Compound; Symmetry; lab value; Functional; Remark; Result
GaN (gallium nitride); P6₃/mmc, no. 194; "GaN (P63mc): shear modulus = 118 GPa, Young's modulus = 290 GPa; GaN (wurtzite, P63mc): Poisson's ratio = 0.23, longitudinal speed of sound = 8 km/s"; r²SCAN; -; "shear modulus (Hill average) 88.79 GPa; Young's modulus (Hill average) 225.8 GPa; energy relative to the wurtzite structure 249.7 meV/atom; Poisson's ratio (Hill average) 0.272; longitudinal speed of sound in a polycrystal 6.764 km/s"
HfSnSi2O8; I-4m2; -; MACE-MPA-0 (machine-learned potential); -; "shear modulus (Hill average) 90.91 GPa; Young's modulus (Hill average) 237.6 GPa; elastic constant C11 361.4 GPa; elastic constant C12 69.29 GPa; elastic constant C13 143.4 GPa; elastic constant C33 444.6 GPa"
AuAgCd₂Pb₂; F222, no. 22; -; SevenNet-l3i5 (machine-learned potential); doubtful: it relaxed to a cell whose proportions differ from the given one's by over 8%; "shear modulus (Hill average) 7.56 GPa; Young's modulus (Hill average) 21.52 GPa"
Rb6TlAlO6; Cm; -; SevenNet-l3i5 (machine-learned potential); -; "shear modulus (Hill average) 9.30 GPa; Young's modulus (Hill average) 25.41 GPa"
Mn₂AuPdNi₄; Pmmm, no. 47; -; MACE-MPA-0 (machine-learned potential); -; "shear modulus (Hill average) 74.07 GPa; Young's modulus (Hill average) 192.9 GPa; Poisson's ratio (Hill average) 0.302; longitudinal speed of sound in a polycrystal 5.044 km/s; transverse speed of sound in a polycrystal 2.686 km/s; elastic Debye temperature 379.0 K"
In₅GaAlN₇; R3m, no. 160; -; GGA-PBE; -; "shear modulus (Hill average) 59.20 GPa; Young's modulus (Hill average) 154.7 GPa; elastic constant C11 224.1 GPa; elastic constant C12 90.25 GPa; elastic constant C13 75.75 GPa; elastic constant C33 272.8 GPa"
Ga₃AlIn₂N₆; P31m, no. 157; -; GFN1-xTB (tight binding); -; "shear modulus (Hill average) 41.72 GPa; Young's modulus (Hill average) 108.5 GPa; elastic constant C11 149.4 GPa; elastic constant C12 62.28 GPa; elastic constant C13 54.59 GPa; elastic constant C33 177.2 GPa"
R8 silicon; R-3, no. 148; Si (Fd-3m): shear modulus = 64 GPa (300 K), Young's modulus = 160 GPa (300 K, nominal value), Poisson's ratio = 0.279, Vickers hardness = 12 GPa, longitudinal speed of sound = 8.929 km/s (298 K, quasi-isotropic), transverse speed of sound = 5.34 km/s; GGA-PBEsol; doubtful; "shear modulus (Hill average) 61.09 GPa; Young's modulus (Hill average) 148.2 GPa; Poisson's ratio (Hill average) 0.213; Vickers hardness (empirical estimate) 9.224 GPa; longitudinal speed of sound in a polycrystal 7.987 km/s; transverse speed of sound in a polycrystal 4.822 km/s"